Computed values

Q: What does GGA-PBEsol give for ordered Ta0.25Nb0.75P (C2, #5) ((001) biaxial strain, ε∥ = +3%, ε⊥ = 0)?
A: The nearest-neighbor distance averaged over all atoms is 2.537 Å, the distance from niobium to the closest atom in its first coordination shell is 2.537 Å and the maximum first-shell Nb–neighbour separation r_max is 2.605 Å.

Task: estimate the r²SCAN result for Ba2SrTi3O9 (Amm2, #38) (uniaxial strain ∥ [100]: -0.75%).
Answer: maximum first-shell Sr–neighbour separation r_max 2.983 Å and average strain perpendicular to the loading direction 0.295 %

Q: What does SevenNet-l3i5 (machine-learned potential) give for ScTaO4 (Cmc21) (+1.6% biaxial strain in the (100) plane, other dimensions held)?
A: The strain energy Es is 5.344 meV per atom and the ⟨σ∥⟩ (tension positive) is 3.872 GPa.

Task: estimate the LDA result for CoNiSi2 (P2_1, #4).
Answer: electronic density of states near the Fermi level (within about 0.2 eV) 0.416 states/eV per atom

Task: estimate the PET-OMat-S+D3(BJ) (machine-learned potential) result for Ba2ZrTiO6 (P4/mmm, #123) ((100) biaxial strain, ε = +2%).
Answer: atomic volume 14 Å³/atom

Task: estimate the r²SCAN result for Ba3SrNb2O9 (P6_3/mmc, #194) ((0001) biaxial strain, ε = -0.75%).
Answer: lattice parameter along the a axis 5.976 Å, c 16.00 Å, calculated density 5.564 g/cc, nearest-neighbor distance averaged over all atoms 2.155 Å, distance from strontium to the closest atom in its first coordination shell 2.431 Å and maximum first-shell Sr–neighbour separation r_max 2.431 Å
Measurements on unstrained Ba3SrNb2O9 (P63/mmc) find a = 6.064, c = 15.38 Å (diffraction).

Task: estimate the PBE+D3(BJ) result for ordered LaCl1.5I1.5 (Amm2, #38) (uniaxially strained by +1.5% along [100], zero transverse strain).
Answer: nearest-neighbor distance averaged over all atoms 3.026 Å, distance from iodine to the closest atom in its first coordination shell 3.263 Å and maximum first-shell I–neighbour separation r_max 3.920 Å

Task: estimate the PET-OMAD-S (machine-learned potential) result for fluorite-type SiO2.
Answer: energy relative to the P41212 phase 1126 meV per atom